First-principles data

Cu1 F3 Pb1 in P63
functional: r²SCAN+rVV10
formation enthalpy: -1.9 eV per atom

vanadium oxydifluoride in Ima2
functional: DFT-PBE
density ρ: 3.27 g/cm³
formation energy with respect to competing phases: -2 meV atom⁻¹
cohesive energy per atom: 5.43 eV per atom
density of states at the Fermi energy: 0.52 per eV per atom
experiment: VOF2 (phase not stated): density = 3.396 g/cm³ (293 K, pycnometry)

In1 Mn1 Pt1 in P63/mmc
functional: DFT-r2SCAN
net magnetic moment μ: 1.4 μB/atom

Ba1 Hf2 O6 Pb1 in R3m
functional: DFT-PBE
V/N: 15 Å³ per atom

S4 Sn1 Ti5 in P-6m2
functional: DFT-PBE
V/N: 16 Å³ per atom

zircon-type europium orthovanadate
functional: r²SCAN+rVV10
remark: the magnetic order is undecided
net magnetic moment μ: 1.0 μB/atom

MgBe2(PO4)2 in C2
functional: r²SCAN+U
calculated smallest direct gap: 6.70 eV

Ni1 O10 P2 V2 in P21/c
functional: r²SCAN+U
highest magnetic moment on any atom: 1.70 μ_B
magnetization: 0.00 T
FM stabilisation energy against the most favourable competing order: -1 meV per magnetic atom

Cu4 Ga1 Na1 O4 in I41/a
functional: DFT-HSE06
calculated band-gap energy: 2.9 eV

rock-salt HgTe in Fm-3m
functional: r²SCAN+D4, harmonic
lowest Γ-point optical phonon frequency (r2SCAN, negative if imaginary): 84 1/cm
r2SCAN wavenumber of the highest optical mode at Γ excluding the non-analytical term: 84 1/cm
r2SCAN frequency of the softest cell-doubling mode (imaginary shown as negative): -30 1/cm
r2SCAN most negative phonon frequency (0 if no imaginary modes): -31 1/cm
max. phonon freq. (r2SCAN): 129 1/cm
experiment: HgTe (zinc blende, F-43m): highest zone-centre phonon = 116 cm⁻¹ (film, 1.5 K, resonant Raman scattering)

Bi3 Cd4 Cs1 in P4/mmm
functional: DFT-r2SCAN
shear elastic modulus: 9 GPa
Young's modulus E: 25 GPa

Cd13 Sb10 in P-1, gap: HSE06, wavelength: 589, thickness: 500
functional: r²SCAN+rVV10 with independent particles and HSE06's gap, at long wavelengths
index of refraction n(λ → ∞) at the independent-particle level: 4.73
static birefringence Δn (IPA): 0.344

osmium tetraphosphide in C2/c
functional: DFT-HSE06
calculated band-gap energy: 1.3 eV
experiment: OsP4 (r, CdP4 type, P21/c): band gap = 0.4 eV (powder, 300 to 500 K, thermal gap, twice the resistivity activation energy, resistivity vs temperature)

N6 Nb1 Re1 Y2 in P21
functional: DFT-r2SCAN
ion-clamped dielectric constant (r²SCAN): 12.43

hP16-tungsten triboride in P63/mmc
functional: DFT-PBE
shear elastic modulus: 239 GPa
Young's modulus E: 561 GPa

Br2 Cl4 Cu1 in P-1
functional: DFT-PBE
formation enthalpy: -0.3 eV per atom

Cs2 Ga2 O10 Sn3 in C2/m
functional: DFT-r2SCAN
formation enthalpy: -1.9 eV per atom

Co2 F7 Li1 in C2/c
functional: r²SCAN+U
formation enthalpy: -2.4 eV per atom

O5 U1 V1 in P2221
functional: r²SCAN+rVV10
density ρ: 6.70 g/cm³
formation energy with respect to competing phases: -18 meV atom⁻¹
cohesive energy per atom: 6.64 eV per atom
experiment: O5 U1 V1 (Pbcm): density = 6.71 g/cm³ (single crystal, X-ray diffraction)

Mn4 Sb5 Sr1 in P-6m2
functional: DFT-r2SCAN
density ρ: 6.22 g/cm³
formation energy with respect to competing phases: 70 meV atom⁻¹
cohesive energy per atom: 3.12 eV per atom
density of states at the Fermi energy: 0.32 per eV per atom

Ag1 Li1 Mg1 S2 in P2/m
functional: DFT-PBE
density ρ: 3.25 g/cm³
formation energy with respect to competing phases: 88 meV atom⁻¹
cohesive energy per atom: 3.28 eV per atom

C5 Gd1 Ta4 in R-3m, compare: mixture
functional: LDA against the same mixture
LDA energy relative to the mixture of competing phases: -4 meV atom⁻¹

BaCo4S4 in I4/m, double counting: fixed, kelvin: 600
functional: PBEsol+DMFT at 600 K with a fixed double counting
relative DMFT spectral weight of the magnetic ions at the poorer gap edge (taken as 0 for no gap or a gap set by a wide band): 0.0 %

K1 Mn4 P3 in P4/mmm
functional: r²SCAN+rVV10
highest magnetic moment on any atom: 3.70 μ_B
magnetization: 0.00 T
FM stabilisation energy against the most favourable competing order: -254 meV per magnetic atom

I5 In1 Si1 in P-1
functional: r²SCAN+rVV10
net magnetic moment μ: 0.0 μB/atom

As4 Br1 Cu1 in P-1
functional: DFT-r2SCAN
formation enthalpy: -0.1 eV per atom

C15 CaNi2, compare: elements
functional: DFT-PBEsol
V_PBEsol: 14.70 Å³ per atom
energy of formation ΔE_f (GGA-PBEsol): -0.179 eV per atom
largest magnetic moment on any atom in GGA-PBEsol: 0.00 μ_B

Al1 Si1 Yb1 in P-6m2
functional: DFT-r2SCAN
V/N: 20 Å³ per atom

luzonite Cu3AsS4
functional: HSEsol
calculated smallest direct gap: 1.24 eV
density ρ: 4.61 g/cm³
formation energy with respect to competing phases: -33 meV atom⁻¹
experiment: band gap = 1.2 eV, density = 4.4 g/cm³ (luzonite)

Ca2CuAlSi2 in Pmmn
functional: DFT-PBE
formation enthalpy: -0.4 eV per atom

Ir1 Mo1 Ti6 in I4/mmm
functional: DFT-r2SCAN
density ρ: 7.48 g/cm³
formation energy with respect to competing phases: 40 meV atom⁻¹
cohesive energy per atom: 5.41 eV per atom
density of states at the Fermi energy: 1.04 per eV per atom

Ge2 Mg1 Tb2 in P4/mbm
functional: DFT-PBE
formation enthalpy: -0.8 eV per atom